Calculated properties

Compound & Symmetry & Theory & Cell volume per atom [A^3/atom] & experiment \\
\hline
TiSnS₄ & C2/m & PBE+D3(BJ) & 20 & - \\
CdBr₂ & P4̄m2 & PBE+D3(BJ) & 33 & - \\
SnIrO₄ & I4₁md & PBEsol & 11 & - \\
FeNiB & Ima2 & PBEsol & 9 & - \\
Pb₂SnS₂Te & P3m1 & PET-MAD-S 1.6 (machine-learned potential) & 29 & - \\
AlGa₃O₆ & Cm & LDA & 10 & - \\
PtAgCu3 & R3m & SevenNet-0 (machine-learned potential) & 14 & - \\
AlIn₂GaN₄ & Pm & revPBE & 14 & - \\
InN & F-43m & PBEsol+D3 & 16 & InN (P63mc): volume 15.39 Å³/atom (diffraction) \\
thortveitite-type Mg₂As₂O₇ & C2/m & PET-OMat-S (machine-learned potential) & 12 & volume 11.77 Å³/atom (diffraction) \\
4H-Ag & P6₃/mmc & PBEsol & 17 & volume 18.04 Å³/atom (diffraction) \\
SnPbS₂ & P4/mmm & r2SCAN & 26 & - \\
Mg₄AsBr₅ & P6̄2m & PET-OMAD-S+D3(BJ) (machine-learned potential) & 27 & - \\
InAlSbAs & Pmm2 & PBE+D3(BJ) & 29 & - \\
rhombohedral LaAlO₃ & R3̄c & r2SCAN+D3(BJ)-ATM & 11 & volume 10.85 Å³/atom (diffraction) \\
Fe₂Co₃PdNi₂ & Pmmm & r2SCAN & 12 & - \\
HfWZr₄Ti₂N₈ & I4/mmm & PET-OMat-S (machine-learned potential) & 11 & - \\
CdHgZn2Se2S2 & Pm & LDA & 23 & - \\
Na2TaNbO6 & R3 & r2SCAN & 12 & - \\
NbC & P6₃/mmc & PET-OMAD-S (machine-learned potential) & 11 & NbC (Fm-3m): volume 11.16 Å³/atom (diffraction) \\
Hg5STe4 & Imm2 & PET-OMAD-S (machine-learned potential) & 33 & - \\
ScGaAlN₃ & P3m1 & PBEsol & 12 & - \\
RuCoSi₂ & P2₁ & PET-OMat-S (machine-learned potential) & 12 & - \\
NbWTi₂O₈ & Immm & PBEsol & 11 & - \\